Computed values

r2SCAN meta-GGA gives CaLaLuO2F4 (P3m1) a density of 6.11 g/cm³, an energy above the convex hull of competing phases of 40 meV atom⁻¹ and an energy of cohesion of 6.31 eV atom⁻¹.
r2SCAN meta-GGA predicts that a cubic Rb2LiGdH6(331) slab (Fm-3m) has a surface energy γ of 0.3 J/m^2.
r2SCAN meta-GGA gives an orthorhombic Sr4Ti4O11(100) slab (Amm2) an Ead (intact H2, r2SCAN) of -0.15 eV.
r²SCAN+rVV10 predicts that monoclinic ZnPd(BO3)2 (P2_1/c) has a formation enthalpy of -1.8 eV atom⁻¹.
Experiment gives Ti2O3 (R-3c) a work function of 3.9 eV (single crystal, (10-12) face, UHV cleaved). r2SCAN meta-GGA gives an orthorhombic titanium(III) oxide(150) slab (Immm) a work function of 2.8 eV.
r2SCAN meta-GGA gives monoclinic Mg2CdZn2S5 (Pm) a net magnetization of 0.0 μ_B/atom.
r2SCAN meta-GGA gives the (20-21) surface of La6PdGa2 (P-62m) a surface energy γ of 0.9 J/m^2.
In experiments on SiO2 (P3121), the volume is 12.58 Å³/atom (diffraction). r2SCAN meta-GGA gives tetragonal silica (I4/mmm) an atomic volume of 20 A^3/atom.
r2SCAN meta-GGA predicts that an orthorhombic Y3Pd5(111) slab (Cmcm) has a surface energy γ of 1.3 J/m^2.
r2SCAN meta-GGA gives rhombohedral B6PoO12 (R-3) an elastic shear modulus of 19 GPa and a tensile modulus of 44 GPa.
r²SCAN+rVV10 gives monoclinic Cs2RbBi2Ta3O12 (C2/m) a formation enthalpy of -2.4 eV atom⁻¹.
In the lab, PbZr0.5Ti0.5O3 (alloy) shows a bulk modulus of 76 GPa (ceramic, sample possibly porous). r2SCAN meta-GGA gives tetragonal PZT 50/50 (P4mm) a compression modulus of 108 GPa.